{"formula": "Ba5CrO15Ti4", "sg": "Cmmm, no. 65", "xc": "PBE+U", "net magnetic moment μ [μB/atom]": 0.09}
{"formula": "HgPbSSe", "sg": "Pmm2, no. 25", "case": "under an applied pressure of 3 GPa", "xc": "PBEsol", "volume [Å³ per atom]": 23.4}
{"formula": "Cd3STe5Zn3", "sg": "Cm, no. 8", "case": "-0.5% isotropic strain within the (001) plane", "xc": "HSE06@PBE", "calculated lowest direct band-gap energy E_dir [eV]": 1.447}
{"formula": "HfTiSi2", "sg": "Pmc21", "case": "-3% uniaxial strain along [010]", "xc": "MACE-MPA-0 (machine-learned potential)", "E_strain [meV atom⁻¹]": 12.86, "axial stress under uniaxial loading (tensile positive) [GPa]": -8.593}
{"formula": "GeI3Tl", "sg": "R3m, no. 160", "case": "uniaxial strain ε = +1.6% along [0001]", "xc": "PBEsol", "volume [Å³ per atom]": 39.9}
{"formula": "sodium lanthanum titanate (NaLaTi2O6)", "sg": "P4/mmm, no. 123", "xc": "PBEsol", "remark": "without LO-TO splitting", "maximum zone-center phonon frequency (no LO-TO splitting) [cm-1]": 774}
{"formula": "sodium hexafluoroarsenate(V) (NaAsF6)", "sg": "Fm-3m, no. 225", "case": "lattice parameters set to NaSbF6 values", "xc": "PBE", "incompressibility [GPa]": 10}
{"formula": "S3SeZr2", "sg": "P-6m2, no. 187", "xc": "rev-vdW-DF2", "volume [Å³ per atom]": 23.0}
{"formula": "Cd3S4Zn", "sg": "P-43m, no. 215", "case": "-0.5% isotropic strain within the (001) plane", "xc": "PET-OMat-S (machine-learned potential)", "volume [Å³ per atom]": 24.5}
{"formula": "zinc tin trioxide (ZnSnO3)", "sg": "C2/m, no. 12", "case": "under uniaxial strain of +3.6% in the [010] direction, other dimensions fixed", "xc": "PBE", "remark": "doubtful: it includes the strain energy of another functional's geometry", "E_strain [meV atom⁻¹]": -9.992}
{"formula": "Si2VW", "sg": "Pmm2, no. 25", "case": "+1.2% isotropic strain within the (010) plane", "xc": "PBE", "a-axis lattice constant [Å]": 3.080, "unit-cell parameter b [Å]": 3.692, "unit-cell edge length c [Å]": 5.022, "ρ [g/cm^3]": 8.460, "mean distance to the closest neighbouring atom [Å]": 2.508, "d_min(V–first shell) [Å]": 2.486}
{"formula": "Cu3Ni2", "sg": "C2/m, no. 12", "case": "+2% isotropic strain within the (001) plane", "xc": "PBE", "calculated band gap Eg [eV]": 0.00}
{"formula": "α-sodium cobalt oxide", "xc": "r2SCAN", "calculated lowest direct band-gap energy E_dir [eV]": 1.833}
{"formula": "MoSn2", "sg": "P6_222, no. 180", "case": "+1.6% isotropic strain within the (0001) plane", "xc": "PBE", "lowest Γ-point phonon frequency excluding acoustic modes (imaginary reported as negative) [cm-1]": 69.80}
{"formula": "Ag2CuSn", "sg": "P2_1/m, no. 11", "case": "-1.2% isotropic strain within the (001) plane", "xc": "PBE", "volume [Å³ per atom]": 17.8}
{"formula": "MnO4Si", "sg": "Cmmm, no. 65", "xc": "PET-OMat-S (machine-learned potential)", "remark": "not the ground state", "shear modulus (VRH average) [GPa]": 123.1, "Young's modulus (Voigt–Reuss–Hill average) [GPa]": 314.9, "νH": 0.279, "longitudinal sound velocity vl (polycrystalline) [km/s]": 9.333, "polycrystalline shear wave velocity [km/s]": 5.170, "Debye temperature from elastic wave velocities [K]": 829.5}
{"formula": "Al2Mg3N4", "sg": "C2/c, no. 15", "case": "uniaxial strain ε = +1.5% along [001]", "expt.": "unstrained Al2Mg3N4 (hexagonal): density = 3.05 g/cm³", "xc": "PBE", "a-axis lattice constant [Å]": 9.998, "unit-cell parameter b [Å]": 7.222, "unit-cell edge length c [Å]": 5.573, "ρ [g/cm^3]": 3.019, "mean distance to the closest neighbouring atom [Å]": 1.993, "d_min(Al–first shell) [Å]": 1.886}
{"formula": "orthorhombic magnesium germanium nitride", "sg": "Pna2_1, no. 33", "xc": "PBE+D3(BJ)", "volume [Å³ per atom]": 12.0}
{"formula": "Li2O19Ti7V2", "sg": "C2/m, no. 12", "xc": "PBE+U", "maximum local spin moment [μ_B]": 1.030}
{"formula": "gamma-C2S", "sg": "Pnma, no. 62", "case": "-1.5% isotropic strain within the (001) plane", "expt.": "Ca2SiO4 (Pnma): a = 11.224, b = 6.778, c = 5.081 Å (diffraction, on the paper's own axes); unstrained Ca2SiO4 (γ (shannonite), Pnma): density = 2.97 g/cm³", "xc": "r2SCAN", "a-axis lattice constant [Å]": 11.06, "unit-cell parameter b [Å]": 6.663, "unit-cell edge length c [Å]": 5.144, "ρ [g/cm^3]": 3.017, "mean distance to the closest neighbouring atom [Å]": 1.825, "d_min(Si–first shell) [Å]": 1.628}
{"formula": "CoGe4Pt3", "sg": "Pm, no. 6", "case": "-0.8% isotropic strain within the (010) plane", "xc": "PBE", "N(E) within ~0.2 eV of EF [states/eV per atom]": 0.363, "E_strain [meV atom⁻¹]": 1.201, "⟨σ∥⟩ (tension positive) [GPa]": -1.469}
{"formula": "HfPtSe2Te2", "sg": "P2/m", "case": "at 2 GPa", "xc": "r2SCAN+D3(BJ)", "volume [Å³ per atom]": 25.1}
{"formula": "GeN2OSi", "sg": "P2_1, no. 4", "case": "+3% isotropic strain within the (100) plane", "xc": "PBE", "distance from silicon to the furthest atom in its first coordination sphere [Å]": 1.758, "strain component in the direction normal to (100) [%]": -1.787}
{"formula": "MoRu", "sg": "P-3m1, no. 164", "xc": "PBEsol", "remark": "doubtful: it includes the strain energy of another functional's geometry", "E_form [eV per atom]": 0.14}
{"formula": "MoTe4W", "case": "freestanding sheet, biaxial in-plane strain ε = +0.8%", "xc": "r2SCAN", "hole conductivity effective mass (directional harmonic mean) [m₀]": 0.476, "E_strain [meV atom⁻¹]": 1.427, "mean in-plane 2D stress (positive = tensile) [N/m]": 0.848}
{"formula": "AsP2", "sg": "Pa-3, no. 205", "xc": "PBE+D3(BJ)", "N(E) within ~0.4 eV of EF [states/eV per atom]": 0.321, "energy difference ΔE with respect to the P21/m phase [meV atom⁻¹]": 3.90}
{"formula": "Cr3MoO8", "sg": "Cmmm, no. 65", "xc": "PBE", "a-axis lattice constant [Å]": 6.385, "unit-cell parameter b [Å]": 6.496, "unit-cell edge length c [Å]": 5.924, "ρ [g/cm^3]": 5.135, "mean distance to the closest neighbouring atom [Å]": 1.929, "d_min(O–first shell) [Å]": 1.916}
{"formula": "B1 cadmium(II) sulfide", "expt.": "CdS (F-43m): highest zone-centre phonon = 246 cm⁻¹ (film, 4.1 nm, 100 K, in situ resonant Raman)", "xc": "PBEsol", "remark": "without LO-TO splitting", "maximum zone-center phonon frequency (no LO-TO splitting) [cm-1]": 151}
{"formula": "Ba2NbO6Zr", "sg": "Fm-3m, no. 225", "xc": "SevenNet-l3i5 (machine-learned potential)", "longitudinal sound velocity vl (polycrystalline) [km/s]": 6.377, "polycrystalline shear wave velocity [km/s]": 3.423, "Debye temperature from elastic wave velocities [K]": 462.8}
{"formula": "B2 rhodium aluminide", "sg": "Pm-3m, no. 221", "xc": "WC+SOC", "remark": "doubtful", "mean Fermi velocity ⟨vF⟩ [10⁵ m/s]": 5.338}
{"formula": "Ge3Si", "sg": "R3m, no. 160", "case": "under biaxial strain of -2.25% in the (0001) plane, other dimensions fixed", "xc": "Tersoff (force field)", "E_strain [meV atom⁻¹]": 15.16, "⟨σ∥⟩ (tension positive) [GPa]": -5.160}
{"formula": "AgBiIP", "sg": "Pm, no. 6", "case": "under an applied pressure of 1.5 GPa", "xc": "PBE", "a-axis lattice constant [Å]": 4.121, "unit-cell parameter b [Å]": 4.116, "unit-cell edge length c [Å]": 12.92, "ρ [g/cm^3]": 7.284, "mean distance to the closest neighbouring atom [Å]": 2.727}